Relaxed structures from a DFT study of interstitial B in CdTe (F-43m)

They can include metastable forms and reference structures, such as a clean host or a free molecule. Learned potentials proposed many of the starting structures, and made any amorphous part.

A periodic cell (BCd64Te64, charge +1), relaxed in r2SCAN+rVV10:
129
Lattice="-13.0339 0 13.0339 0 13.0339 13.0339 -13.0339 13.0339 0" pbc="T T T"
Cd -6.443 3.298 3.192
Cd -9.749 6.615 3.186
Cd -16.575 13.031 3.551
Te -4.838 4.924 4.847
Te -8.111 8.199 4.846
Te -11.452 11.419 4.816
Te -14.637 14.629 4.816
Cd -9.675 3.361 6.382
Cd -3.181 3.3 6.451
Cd -6.462 6.573 6.471
Cd -9.753 9.836 6.451
Cd -13.051 13.017 6.523
Cd -9.793 16.263 6.502
Cd -6.68 0.056 6.686
Cd -12.983 6.343 6.686
Te -8.086 4.947 8.091
Te -11.381 8.192 8.087
Te -4.836 8.198 8.116
Te -14.685 11.38 8.12
Te -8.129 11.418 8.135
Te -11.422 14.645 8.147
Te -17.859 14.694 8.078
Te -14.636 17.943 8.148
Cd -9.698 0.196 9.71
Cd -12.867 3.288 9.735
Cd -6.376 3.364 9.681
Cd -9.689 6.631 9.692
Cd -13.013 9.79 9.743
Cd -16.275 13.057 9.74
Cd -16.307 6.482 9.841
Cd -3.177 6.615 9.756
Cd -19.566 9.76 9.836
Cd -6.449 9.832 9.756
Cd -9.763 13.041 9.77
Cd -13.027 16.294 9.785
Cd -6.488 16.264 9.796
Cd -9.786 19.568 9.798
Te -11.322 5 11.326
Te -21.031 14.757 11.323
Te -14.643 8.161 11.372
Te -8.081 8.188 11.387
Te -17.894 11.42 11.374
Te -11.386 11.402 11.391
Te -4.81 11.422 11.444
Te -8.135 14.647 11.424
Te -14.661 14.667 11.401
Te -11.419 17.936 11.425
Te -17.853 18 11.379
Te -14.631 21.285 11.454
B -12.723 0.256 12.736
Cd -9.725 3.294 12.87
Cd -16.101 3.149 13.036
Cd -6.681 6.34 12.99
Cd -19.525 6.53 13.007
Cd -12.98 6.566 12.986
Cd -16.247 9.809 13.004
Cd -9.737 9.789 13.016
Cd -22.896 9.952 13.024
Cd -19.494 13.077 12.99
Cd -12.997 13.055 13.01
Cd -16.274 16.329 13.013
Cd -9.76 16.309 13.027
Cd -6.51 13.017 13.052
Cd -13.049 19.562 13.052
Cd -16.579 22.532 13.06
Cd -13.959 25.07 13.972
Te -24.516 14.555 14.233
Te -14.609 4.928 14.615
Te -17.886 8.174 14.62
Te -11.366 8.162 14.648
Te -21.132 11.449 14.615
Te -14.629 11.429 14.639
Te -4.81 14.627 14.646
Te -17.895 14.695 14.648
Te -8.131 17.95 14.647
Te -11.452 21.281 14.64
Te -8.113 11.383 14.683
Te -11.384 14.679 14.657
Te -21.277 17.813 14.712
Te -14.676 17.95 14.68
Te -18.159 20.937 14.738
Te -15.503 23.622 15.499
Cd -13.028 3.152 16.109
Cd -22.905 13.019 16.124
Cd -9.835 6.485 16.312
Cd -16.252 6.559 16.261
Cd -19.501 9.808 16.259
Cd -12.997 9.806 16.261
Cd -16.249 13.066 16.257
Cd -9.734 13.06 16.273
Cd -19.577 16.218 16.315
Cd -13.001 16.331 16.273
Cd -16.358 19.476 16.358
Cd -19.616 22.741 16.363
Cd -13.068 22.53 16.58
Te -14.608 8.167 17.899
Te -17.886 11.447 17.893
Te -11.363 11.423 17.896
Te -21.271 14.585 17.873
Te -14.637 14.699 17.895
Te -8.072 14.691 17.864
Te -24.5 17.82 17.867
Te -11.373 17.999 17.86
Te -17.985 17.833 17.989
Te -21.257 21.11 17.99
Te -14.738 20.933 18.163
Te -18.162 24.37 18.165
Cd -16.249 9.809 19.507
Cd -19.535 13.047 19.537
Cd -12.975 13.086 19.491
Cd -26.031 19.555 19.542
Cd -9.834 9.76 19.574
Cd -16.305 16.222 19.579
Cd -19.601 19.491 19.603
Cd -16.363 22.738 19.618
Te -11.313 14.757 21.042
Te -14.599 11.456 21.129
Te -21.225 17.864 21.232
Te -17.863 14.586 21.27
Te -14.702 17.814 21.284
Te -17.986 21.107 21.261
Te -24.495 21.232 21.269
Te -21.269 24.392 21.275
Cd -13.015 9.958 22.897
Cd -16.112 13.02 22.899
Te -14.228 14.55 24.527
Te -17.859 17.819 24.508
Te -21.26 21.233 24.502
Te -24.49 24.873 24.5

A periodic cell (BCd64Te64, charge -1), relaxed in r2SCAN+rVV10:
129
Lattice="-13.0339 0 13.0339 0 13.0339 13.0339 -13.0339 13.0339 0" pbc="T T T"
Cd -10.082 12.704 2.972
Cd -6.515 3.291 3.261
Cd -9.784 6.574 3.253
Cd -3.298 6.569 3.284
Cd -6.453 9.739 3.316
Cd -0.206 3.622 3.427
Te -4.86 4.882 4.909
Te -8.11 8.117 4.923
Te -14.617 14.676 4.868
Te -11.42 11.27 5.002
Cd -6.496 0.046 6.535
Cd -9.771 3.292 6.518
Cd -13.035 6.533 6.523
Cd -16.293 9.779 6.518
Cd -12.983 13.037 6.52
Cd -16.237 16.284 6.517
Cd -6.475 6.501 6.553
Cd -9.716 9.734 6.583
Cd -0.045 6.727 6.697
Te -14.67 11.432 8.142
Te -8.123 11.45 8.141
Te -11.395 14.698 8.144
Te -8.12 4.884 8.168
Te -11.423 8.161 8.162
Te -4.875 8.181 8.155
Te -17.892 14.7 8.166
Te -14.664 17.955 8.167
Cd -9.748 6.568 9.731
Cd -3.246 6.558 9.781
Cd -19.553 9.777 9.776
Cd -13.064 9.793 9.784
Cd -6.502 9.838 9.765
Cd -22.839 13.025 9.814
Cd -16.284 13.042 9.796
Cd -9.794 13.038 9.77
Cd -19.541 16.283 9.819
Cd -13.022 16.319 9.779
Te -11.473 4.966 11.26
Te -14.667 8.136 11.402
Te -8.123 8.188 11.375
Te -17.937 11.43 11.407
Te -11.408 11.402 11.413
Te -4.876 11.441 11.41
Te -21.195 14.682 11.444
Te -14.654 14.687 11.414
Te -8.161 14.675 11.405
Te -17.896 17.956 11.398
Te -11.412 17.956 11.416
Te -14.657 21.221 11.408
Cd -9.596 3.636 12.816
Cd -19.548 6.534 13.036
Cd -13.024 6.493 13.043
Cd -6.329 6.727 12.984
Cd -16.285 9.794 13.005
Cd -9.781 9.753 13.04
Cd -3.175 9.889 13.042
Cd -13.027 13.047 13.04
Cd -6.528 13.05 13.039
Cd -16.288 16.32 13.045
Cd -9.774 16.322 13.033
Cd -3.302 16.251 12.97
Cd -13.02 19.615 13.049
Cd -19.556 13.042 13.09
Cd -25.857 13.383 13.247
Te -14.803 4.963 14.597
Te -17.906 8.162 14.647
Te -20.96 18.149 14.611
Te -14.582 24.524 14.626
Te -11.396 8.11 14.672
Te -21.077 11.281 14.658
Te -14.656 11.404 14.662
Te -8.153 11.403 14.661
B -24.37 13.997 14.739
Te -17.924 14.7 14.675
Te -11.4 14.688 14.668
Te -4.898 14.67 14.679
Te -14.653 17.957 14.658
Te -8.151 17.953 14.674
Te -11.4 21.244 14.669
Te -17.817 21.315 14.7
Te -23.827 16.011 15.261
Cd -13.027 9.757 16.282
Cd -6.514 9.81 16.325
Cd -16.299 13.042 16.277
Cd -9.771 13.047 16.293
Cd -19.689 16.25 16.291
Cd -13.035 16.323 16.295
Cd -22.794 19.492 16.306
Cd -16.333 19.525 16.301
Cd -13.096 22.836 16.31
Cd -16.255 26.055 16.26
Te -21.351 14.536 17.755
Te -14.69 8.191 17.941
Te -11.405 11.406 17.91
Te -17.927 11.451 17.947
Te -14.663 14.677 17.91
Te -8.142 14.686 17.925
Te -17.981 17.887 17.89
Te -11.396 17.954 17.919
Te -21.178 21.197 17.924
Te -14.696 21.154 17.924
Te -17.905 24.483 17.939
Te -24.491 18.143 18.135
Cd -22.811 16.253 19.417
Cd -13.027 13.05 19.539
Cd -19.642 13.145 19.462
Cd -16.328 16.3 19.524
Cd -19.559 19.542 19.544
Cd -16.299 9.841 19.565
Cd -9.743 9.813 19.552
Te -21.213 17.889 21.125
Te -14.689 17.922 21.15
Te -14.654 11.442 21.193
Te -17.952 14.67 21.153
Te -11.387 14.671 21.168
Te -17.93 21.18 21.172
Te -21.163 24.485 21.196
Te -24.402 21.316 21.282
Cd -16.3 13.083 22.801
Cd -13.098 16.249 22.766
Cd -19.58 16.301 22.777
Cd -22.804 19.527 22.771
Cd -16.302 19.547 22.801
Cd -13.021 9.892 22.895
Te -17.954 17.923 24.416
Te -21.181 21.156 24.412
Te -14.642 14.638 24.46
Te -24.474 24.527 24.522
Cd -22.791 22.84 26.012

A periodic cell (BCd64Te64, atomic moments summing to 0.6 μB), relaxed in r2SCAN+rVV10:
129
Lattice="-13.0339 0 13.0339 0 13.0339 13.0339 -13.0339 13.0339 0" pbc="T T T"
Cd -0.001 0.002 0.002
Cd -9.749 9.777 0.031
Cd -3.246 0.01 3.245
Cd -6.505 3.345 3.184
Cd -13.035 9.784 3.265
Cd -6.532 9.787 3.253
Te -4.87 4.934 4.852
Te -8.151 8.15 4.884
Te -11.406 11.413 4.887
Te -14.654 14.685 4.871
Cd -6.186 0.407 6.205
Cd -9.762 3.279 6.525
Cd -3.108 3.433 6.458
Cd -6.512 6.522 6.508
Cd -16.269 9.784 6.545
Cd -9.777 9.781 6.515
Cd -13.028 13.059 6.51
Te -11.407 8.15 8.142
Te -4.892 8.16 8.139
Te -14.663 11.438 8.146
Te -8.153 11.418 8.14
Te -11.401 14.688 8.133
Te -17.737 14.864 8.128
Te -8.139 4.896 8.152
Te -14.593 18.017 8.176
Te -20.791 12.684 8.519
Cd -13.103 3.342 9.784
Cd -16.288 6.53 9.804
Cd -9.782 6.522 9.779
Cd -3.261 6.555 9.785
Cd -13.038 9.789 9.76
Cd -6.522 9.791 9.767
Cd -16.38 12.992 9.776
Cd -9.782 13.051 9.765
Cd -19.543 16.301 9.781
Cd -13.068 16.263 9.775
Cd -9.838 19.531 9.8
Cd -10.074 0.395 10.091
Te -18.062 11.305 11.265
Te -11.437 4.932 11.421
Te -14.685 8.196 11.406
Te -8.149 8.161 11.397
Te -11.413 11.425 11.391
Te -4.891 11.417 11.401
Te -14.713 14.636 11.383
Te -8.147 14.682 11.39
Te -17.915 17.95 11.409
Te -11.438 17.874 11.421
Te -14.657 21.204 11.417
Te -21.196 14.858 11.584
Cd -19.55 12.991 12.948
Cd -16.274 3.273 13.038
Cd -19.518 6.526 13.04
Cd -13.056 6.584 13.038
Cd -6.503 6.555 13.028
Cd -9.779 9.798 13.017
Cd -3.26 9.798 13.033
Cd -16.352 9.868 12.972
Cd -13.056 13.049 13.021
Cd -6.511 13.066 13.021
Cd -16.3 16.292 13.027
Cd -9.784 16.27 13.047
Cd -13.038 19.545 13.03
Cd -9.829 3.428 13.178
Te -17.919 8.197 14.639
Te -14.678 11.415 14.649
Te -8.142 11.427 14.642
Te -17.944 14.636 14.614
Te -8.172 17.964 14.63
Te -14.664 4.925 14.659
Te -11.42 8.2 14.665
Te -21.182 11.437 14.664
Te -11.412 14.639 14.675
Te -24.453 14.682 14.667
Te -4.878 14.682 14.661
Te -14.672 17.918 14.659
Te -21.148 18.016 14.729
Te -17.91 21.205 14.671
Te -11.422 21.191 14.66
Te -14.657 24.449 14.664
Cd -13.038 3.291 16.284
Cd -16.286 6.584 16.267
Cd -9.804 6.584 16.305
Cd -6.549 9.782 16.276
Cd -13.004 9.862 16.319
Cd -16.308 13.047 16.271
Cd -9.803 12.981 16.307
Cd -22.817 13.059 16.298
Cd -19.553 16.264 16.259
Cd -13.047 16.284 16.282
Cd -16.3 19.547 16.291
Cd -9.796 19.564 16.295
Te -8.175 14.76 17.811
Te -14.657 8.198 17.903
Te -17.936 11.423 17.914
Te -14.654 14.637 17.915
Te -21.192 14.687 17.926
Te -24.442 17.948 17.91
Te -17.908 17.877 17.891
Te -11.415 17.917 17.913
Te -21.17 21.182 17.911
Te -14.673 21.191 17.912
Te -17.902 24.429 17.906
Te -11.302 11.34 18.024
Cd -13.016 6.578 19.514
Cd -16.305 9.796 19.543
Cd -19.561 13.05 19.545
Cd -13.019 12.982 19.522
Cd -16.281 16.271 19.542
Cd -19.529 19.534 19.491
Cd -13.032 19.565 19.532
Cd -22.805 16.34 19.554
Cd -22.622 22.782 19.744
Te -11.509 14.759 21.148
Te -17.887 21.128 21.138
Te -14.682 11.424 21.182
Te -17.938 14.683 21.18
Te -21.185 17.97 21.177
Te -14.697 17.963 21.154
Te -24.452 21.176 21.189
B -21.194 23.714 21.17
Cd -19.778 22.618 22.593
Cd -13.052 9.778 22.777
Cd -16.308 13.062 22.81
Cd -19.568 16.329 22.794
Te -14.659 14.672 24.439
Te -17.917 17.921 24.441
Te -24.443 24.421 24.45
Te -21.225 21.12 24.481

A periodic cell (BCd64Te64, charge +2, atomic moments summing to 0.6 μB), relaxed in r2SCAN+rVV10:
129
Lattice="-13.0339 0 13.0339 0 13.0339 13.0339 -13.0339 13.0339 0" pbc="T T T"
Cd -6.446 3.303 3.194
Cd -9.732 6.592 3.192
Cd -3.516 0.02 3.522
Cd -13.009 9.511 3.536
Te -4.837 4.926 4.841
Te -8.107 8.195 4.843
Te -11.426 11.435 4.827
Te -14.631 14.635 4.823
Cd -9.675 3.358 6.392
Cd -3.189 3.304 6.452
Cd -6.461 6.572 6.466
Cd -9.736 9.831 6.458
Cd -13.026 13.041 6.529
Cd -6.639 0.055 6.642
Cd -12.98 6.384 6.647
Te -8.086 4.945 8.093
Te -11.376 8.195 8.088
Te -4.839 8.195 8.114
Te -14.66 11.404 8.118
Te -8.123 11.428 8.128
Te -17.861 14.695 8.08
Te -11.395 14.671 8.133
Te -14.632 17.951 8.127
Cd -9.658 0.195 9.662
Cd -12.857 3.352 9.676
Cd -6.384 3.36 9.682
Cd -9.68 6.633 9.686
Cd -3.188 6.594 9.741
Cd -12.996 9.809 9.741
Cd -6.454 9.832 9.742
Cd -16.256 13.074 9.738
Cd -16.298 6.514 9.832
Cd -19.546 9.771 9.833
Cd -9.753 13.055 9.758
Cd -13.009 16.317 9.757
Te -11.329 4.999 11.332
Te -21.048 14.741 11.331
Te -14.633 8.184 11.362
Te -8.083 8.196 11.382
Te -17.875 11.432 11.362
Te -11.377 11.424 11.381
Te -4.822 11.436 11.431
Te -14.638 14.69 11.379
Te -8.128 14.671 11.4
Te -11.396 17.947 11.399
Te -17.858 17.994 11.379
Te -14.629 21.263 11.435
B -12.563 0.457 12.567
Cd -9.675 3.35 12.86
Cd -6.646 6.383 12.988
Cd -19.523 6.541 13.005
Cd -12.973 6.604 12.976
Cd -3.533 9.513 13.017
Cd -16.244 9.818 13.003
Cd -9.736 9.809 13.001
Cd -6.524 13.042 13.031
Cd -19.452 13.091 12.98
Cd -12.996 13.07 12.999
Cd -16.253 16.334 12.998
Cd -9.753 16.317 13.012
Cd -13.022 19.56 13.028
Cd -16.148 3.22 13.07
Cd -22.837 9.922 13.062
Cd -13.826 25.211 13.827
Te -24.517 14.575 14.246
Te -14.602 4.967 14.605
Te -17.885 8.183 14.612
Te -11.359 8.184 14.637
Te -14.623 11.44 14.627
Te -21.096 11.465 14.604
Te -4.816 14.636 14.635
Te -17.875 14.71 14.639
Te -11.376 14.691 14.641
Te -8.118 17.951 14.633
Te -11.426 21.262 14.634
Te -8.113 11.404 14.665
Te -21.246 17.85 14.715
Te -14.653 17.957 14.658
Te -18.117 20.982 14.736
Te -15.346 23.751 15.354
Cd -13.07 3.221 16.154
Cd -12.999 9.818 16.249
Cd -22.842 12.997 16.153
Cd -16.244 13.067 16.249
Cd -9.832 6.513 16.3
Cd -16.262 6.577 16.264
Cd -19.491 9.804 16.265
Cd -9.735 13.073 16.258
Cd -19.55 16.234 16.303
Cd -12.992 16.334 16.259
Cd -16.328 19.479 16.332
Cd -19.62 22.764 16.339
Te -14.61 8.183 17.888
Te -11.357 11.431 17.879
Te -17.884 11.457 17.887
Te -21.249 14.614 17.864
Te -14.634 14.71 17.88
Te -8.077 14.694 17.864
Te -24.485 17.849 17.863
Te -11.37 17.992 17.864
Te -17.965 17.858 17.968
Te -21.245 21.129 17.971
Te -14.731 20.981 18.12
Te -18.111 24.368 18.114
Cd -13.004 6.542 19.53
Cd -16.265 9.803 19.494
Cd -19.53 13.054 19.532
Cd -12.976 13.089 19.455
Cd -22.809 16.29 19.524
Cd -9.827 9.772 19.552
Cd -16.301 16.234 19.554
Cd -19.574 19.523 19.578
Cd -16.332 22.765 19.621
Te -14.601 11.463 21.099
Te -11.329 14.74 21.052
Te -21.199 17.894 21.202
Te -14.711 17.852 21.248
Te -17.967 21.132 21.245
Te -24.48 21.241 21.25
Te -21.239 24.392 21.244
Te -17.861 14.612 21.251
Cd -13.061 9.92 22.841
Cd -16.149 12.995 22.844
Cd -19.52 16.289 22.81
Cd -22.804 19.576 22.807
Te -14.241 14.574 24.518
Te -17.859 17.848 24.485
Te -21.246 21.241 24.483
Te -24.502 24.865 24.504

A periodic cell (BCd27Te27, charge +3), relaxed in r2SCAN+rVV10:
55
Lattice="9.7754 0 -9.7754 0 9.7754 -9.7754 9.7754 9.7754 0" pbc="T T T"
Cd 9.768 9.801 -19.476
Cd 16.318 16.35 -19.504
Te 14.757 14.601 -17.954
Te 11.463 11.376 -17.922
Te 17.967 17.904 -17.909
Cd 9.791 6.57 -16.259
Cd 6.555 9.742 -16.288
Cd 9.799 12.956 -16.291
Cd 13.154 16.244 -16.327
Cd 13.009 9.88 -16.166
Cd 16.223 13.062 -16.164
Te 11.474 8.112 -14.654
Te 8.187 11.344 -14.674
Te 18.016 14.594 -14.702
Te 11.417 14.659 -14.731
Te 14.727 17.855 -14.687
Te 14.58 11.5 -14.537
Cd 9.823 9.749 -13.07
Cd 3.396 9.761 -13.115
Cd 6.583 12.959 -13.088
Cd 16.371 16.237 -13.117
Cd 9.795 3.259 -12.983
Cd 13.015 6.507 -12.961
Cd 16.192 9.871 -12.958
Cd 12.945 13.113 -12.924
Cd 10.093 16.122 -12.819
Te 8.223 8.053 -11.479
Te 8.102 14.711 -11.466
Te 11.394 4.872 -11.37
Te 14.697 8.104 -11.41
Te 17.974 11.341 -11.424
Te 4.84 11.477 -11.448
Te 14.766 14.64 -11.397
Te 11.483 18.036 -11.379
Te 11.39 11.344 -11.347
Cd 6.533 9.773 -10.164
Cd 10.086 13.391 -10.045
Cd 12.926 16.114 -9.986
Cd 13.101 9.743 -9.766
Cd 16.329 12.933 -9.786
Cd 13.021 3.303 -9.741
Cd 9.767 6.489 -9.747
Te 8.193 4.773 -8.179
Te 11.499 8.036 -8.195
Te 14.712 11.338 -8.151
Te 11.504 14.691 -8.051
Te 5.216 8.318 -7.919
Te 7.936 10.988 -7.917
B 6.978 9.255 -6.978
Cd 6.454 6.072 -6.497
Cd 10.15 9.702 -6.48
Cd 13.1 12.912 -6.53
Te 7.882 8.289 -5.221
Te 4.793 4.765 -4.782
Te 11.459 11.413 -4.816

A periodic cell (BCd27Te27, charge +3), relaxed in r2SCAN+rVV10:
55
Lattice="9.7754 0 -9.7754 0 9.7754 -9.7754 9.7754 9.7754 0" pbc="T T T"
Te 14.715 14.614 -17.952
Te 11.49 11.452 -17.872
Te 17.918 17.877 -17.919
Te 11.404 8.118 -14.654
Te 14.708 11.329 -14.726
Te 17.956 14.606 -14.718
Te 8.181 11.448 -14.565
Te 11.67 14.885 -14.4
Te 14.39 17.605 -14.387
Cd 13.021 12.729 -13.066
Cd 6.759 6.48 -13.032
Cd 9.802 9.706 -13.019
B 13.033 16.277 -13.036
Te 14.373 14.868 -11.7
Te 11.673 17.595 -11.682
Te 17.883 11.444 -11.49
Te 11.41 4.883 -11.411
Te 14.656 8.119 -11.422
Te 8.152 8.158 -11.367
Te 11.355 11.341 -11.371
Te 4.92 11.406 -11.362
Te 8.116 14.611 -11.351
Cd 16.256 6.519 -9.811
Cd 9.842 6.557 -9.828
Cd 13.036 9.727 -9.826
Cd 6.538 9.791 -9.754
Cd 9.767 13.006 -9.766
Cd 6.691 3.168 -9.602
Cd 9.519 0.334 -9.507
Cd 3.264 6.475 -9.54
Te 11.382 8.181 -8.168
Te 14.58 11.444 -8.184
Te 8.163 5.006 -8.128
Te 4.916 8.162 -8.144
Te 8.149 11.39 -8.148
Te 11.353 14.605 -8.118
Cd 6.773 0.326 -6.761
Cd 13.038 6.503 -6.762
Cd 9.654 3.195 -6.622
Cd 3.23 3.308 -6.459
Cd 0.038 6.511 -6.484
Cd 6.457 6.561 -6.458
Cd 3.262 9.7 -6.489
Cd 9.768 9.796 -6.536
Cd 6.533 13.007 -6.532
Te 4.885 4.883 -4.886
Te 8.134 8.177 -4.926
Te 11.377 11.404 -4.918
Cd 0.061 3.307 -3.289
Cd 3.257 6.505 -3.263
Cd 9.523 6.494 -3.26
Cd 6.484 9.72 -3.268
Cd 3.258 0.211 -3.246
Cd 6.454 3.312 -3.219
Cd 3.288 3.313 -0.051

A periodic cell (BCd64Te64, charge -1), relaxed in r2SCAN+rVV10:
129
Lattice="-13.0339 0 13.0339 0 13.0339 13.0339 -13.0339 13.0339 0" pbc="T T T"
Cd -3.297 6.477 3.196
Cd -13.032 16.267 3.243
Cd -6.501 3.24 3.267
Cd -9.684 6.584 3.285
Cd -12.996 9.777 3.279
Te -4.902 4.894 4.897
Te -8.086 8.23 4.857
Te -11.361 11.403 4.891
Te -14.663 14.655 4.892
Cd -6.946 12.54 6.277
Cd -3.261 3.269 6.507
Cd -6.563 6.558 6.486
Cd -9.804 9.681 6.532
Cd -19.536 13.018 6.521
Cd -13.012 13.02 6.503
Cd -9.795 16.334 6.545
Cd -13.009 19.523 6.512
Cd -9.74 3.244 6.55
Te -11.468 8.068 8.147
Te -4.904 8.221 8.091
Te -14.655 11.39 8.136
Te -17.908 14.655 8.143
Te -14.693 17.954 8.147
Te -8.108 4.889 8.164
Te -11.45 14.699 8.157
Te -8.384 11.332 8.329
Cd -3.29 6.599 9.742
Cd -9.79 6.497 9.77
Cd -13.045 9.749 9.772
Cd -19.523 9.756 9.773
Cd -6.543 9.805 9.786
Cd -22.755 13.039 9.793
Cd -16.267 13.032 9.77
Cd -19.519 16.291 9.792
Cd -13.059 16.348 9.784
Cd -9.872 13.125 9.874
Cd -12.855 22.761 9.924
Te -11.401 4.852 11.409
Te -14.668 8.087 11.381
Te -8.137 8.104 11.408
Te -17.909 11.406 11.395
Te -11.421 11.364 11.426
Te -4.872 11.413 11.386
Te -21.124 14.654 11.436
Te -14.674 14.694 11.409
Te -8.114 14.686 11.406
Te -11.38 17.935 11.407
Te -17.899 17.954 11.396
Te -14.653 21.182 11.42
Cd -13.035 6.486 13.034
Cd -16.334 9.698 12.986
Cd -9.767 9.734 13.033
Cd -3.268 9.785 13.033
Cd -6.527 13.008 13.021
Cd -0.036 13.022 13.001
Cd -13.006 13.063 12.989
Cd -3.26 16.249 13.005
Cd -22.803 16.264 13.045
Cd -16.312 16.32 13.05
Cd -9.729 16.314 13.031
Cd -6.488 19.502 13.011
Cd -13.005 19.573 13.039
Cd -22.697 9.785 13.119
Cd -19.538 12.995 13.09
Cd -19.565 19.518 13.057
Te -14.567 11.299 14.519
Te -14.673 4.842 14.642
Te -24.459 14.631 14.641
Te -11.37 14.676 14.642
Te -17.954 8.131 14.652
Te -11.388 8.099 14.664
Te -8.157 11.384 14.668
Te -17.871 14.637 14.696
Te -4.891 14.635 14.661
Te -21.146 17.853 14.69
Te -14.642 17.944 14.654
Te -8.121 17.922 14.685
Te -17.923 21.163 14.663
Te -11.37 21.182 14.675
Te -14.654 24.417 14.676
Te -21.086 11.365 14.751
Cd -15.848 13.219 16.039
Cd -12.835 16.479 16.239
Cd -13.011 9.761 16.294
Cd -22.768 13.047 16.254
Cd -9.787 13.026 16.299
Cd -22.779 19.512 16.283
Cd -16.301 19.534 16.299
Cd -19.553 22.796 16.291
Cd -16.286 26.057 16.291
Cd -19.528 16.226 16.361
Cd -19.194 9.934 16.463
Te -14.62 8.048 17.852
Te -11.424 11.408 17.936
Te -8.136 14.641 17.927
Te -14.434 14.886 17.891
Te -24.442 17.906 17.899
Te -17.895 17.885 17.942
Te -21.172 21.157 17.922
Te -14.653 21.161 17.914
Te -17.912 24.416 17.922
B -18.632 11.377 18.014
Te -21.253 14.695 17.955
Te -11.287 18.003 17.977
Te -16.661 12.1 18.459
Cd -9.773 9.771 19.537
Cd -19.545 19.514 19.543
Cd -16.286 22.78 19.548
Cd -13.073 13.055 19.567
Cd -16.379 16.11 19.563
Cd -13.106 19.473 19.559
Cd -16.007 9.654 19.661
Te -18.111 14.448 21.008
Te -11.367 14.646 21.199
Te -14.724 17.814 21.153
Te -21.14 17.894 21.205
Te -24.4 21.147 21.181
Te -17.91 21.146 21.175
Te -21.163 24.415 21.179
Te -14.467 11.362 21.368
Cd -16.346 13.049 22.672
Cd -19.45 16.179 22.712
Cd -13.037 16.27 22.803
Cd -22.752 19.545 22.813
Cd -16.29 19.486 22.788
Te -14.701 14.619 24.388
Te -17.927 17.861 24.405
Te -21.145 21.173 24.455
Te -24.322 24.456 24.532

A periodic cell (BCd64Te64, charge -1), relaxed in r2SCAN+rVV10:
129
Lattice="-13.0339 0 13.0339 0 13.0339 13.0339 -13.0339 13.0339 0" pbc="T T T"
Cd -3.252 3.242 0.047
Te -6.151 7.593 2.336
Cd -6.463 3.385 3.284
Cd -9.739 6.495 3.297
Cd -13.01 9.773 3.277
Cd -16.275 13.039 3.253
Cd -9.801 13.082 3.291
Cd -6.964 10.021 3.428
Cd -12.941 16.187 3.37
Te -4.701 5.039 4.69
Te -11.424 11.432 4.913
Te -14.685 14.646 4.934
Te -8.377 8.179 5.12
Cd -6.446 6.488 6.337
Cd -3.365 3.337 6.424
Cd -3.301 9.687 6.454
Cd -6.496 13.01 6.544
Cd -13.056 13.042 6.558
Cd -9.746 16.277 6.58
Cd -13.019 19.514 6.564
Cd -9.97 9.831 6.716
Te -8.109 4.89 8.039
Te -4.933 8.111 8.127
Te -17.926 14.678 8.107
Te -14.699 17.886 8.134
Te -11.525 8.102 8.246
Te -14.662 11.38 8.164
Te -8.166 11.415 8.185
Te -11.413 14.659 8.181
Cd -6.542 3.269 9.719
Cd -9.72 6.492 9.695
Cd -19.518 9.849 9.746
Cd -16.288 13.065 9.737
Cd -3.272 6.512 9.753
Cd -16.251 6.55 9.821
Cd -6.536 9.751 9.779
Cd -0.054 9.785 9.761
Cd -9.774 13.05 9.816
Cd -3.264 12.992 9.757
Cd -13.075 16.296 9.78
Cd -9.804 19.547 9.767
Cd -13.112 9.754 9.877
Cd -6.488 16.328 9.877
Te -11.352 4.858 11.328
Te -8.179 8.131 11.404
Te -17.882 11.425 11.391
Te -11.423 11.409 11.414
Te -4.9 11.382 11.409
Te -21.203 14.681 11.357
Te -14.682 14.66 11.417
Te -8.154 14.662 11.443
Te -17.949 17.911 11.386
Te -11.433 17.914 11.4
Te -14.682 21.162 11.409
Te -14.723 8.178 11.495
Cd -13.011 6.483 12.931
Cd -6.819 19.439 12.918
Cd -9.787 3.253 13.028
Cd -6.542 6.503 13.023
Cd -9.829 9.756 13.041
Cd -0.03 13.033 13.021
Cd -19.508 13.098 12.95
Cd -9.962 16.145 13.026
Cd -16.324 16.295 13.031
Cd -16.306 22.796 13.049
Cd -9.806 22.81 13.038
Cd -13.129 12.957 13.05
Cd -6.512 13.026 13.055
Cd -13.029 19.562 13.051
Cd -16.655 9.607 13.201
Te -14.419 4.682 14.595
B -17.211 8.056 14.648
Te -14.752 11.322 14.617
Te -21.276 11.562 14.555
Te -24.434 14.631 14.643
Te -8.336 17.735 14.643
Te -11.458 8.127 14.657
Te -8.162 11.38 14.651
Te -11.527 14.568 14.708
Te -17.943 14.676 14.68
Te -4.905 14.661 14.69
Te -21.205 17.913 14.668
Te -14.686 17.923 14.659
Te -17.95 21.163 14.668
Te -11.382 21.163 14.691
Te -14.657 24.415 14.671
Cd -15.862 6.746 15.792
Cd -16.302 12.984 16.246
Cd -9.818 6.524 16.279
Cd -13.078 9.81 16.297
Cd -6.536 9.776 16.304
Cd -9.741 13.058 16.285
Cd -19.58 16.303 16.312
Cd -13.101 16.28 16.316
Cd -16.308 19.553 16.302
Te -17.974 11.368 17.894
Te -11.388 11.412 17.896
Te -14.731 14.63 17.929
Te -8.118 14.701 17.889
Te -17.94 17.923 17.94
Te -11.447 17.896 17.923
Te -21.197 21.159 17.922
Te -14.666 21.176 17.924
Te -17.922 24.433 17.917
Te -14.587 8.106 17.958
Te -21.17 14.651 17.961
Te -24.394 17.898 17.972
Cd -9.806 9.761 19.537
Cd -13.061 13.002 19.518
Cd -6.532 13.051 19.525
Cd -9.8 16.266 19.535
Cd -16.339 16.268 19.573
Cd -13.07 19.519 19.56
Cd -19.566 19.56 19.578
Cd -16.304 22.806 19.559
Te -14.716 11.363 21.122
Te -21.199 24.442 21.144
Te -11.436 14.63 21.152
Te -17.958 14.663 21.235
Te -21.155 17.91 21.233
Te -14.706 17.894 21.198
Te -24.455 21.185 21.198
Te -17.917 21.168 21.2
Cd -9.799 13.02 22.793
Cd -13.045 16.267 22.801
Te -14.697 14.641 24.417
Te -21.23 21.252 24.353
Te -24.476 24.43 24.42
Te -17.91 17.974 24.529
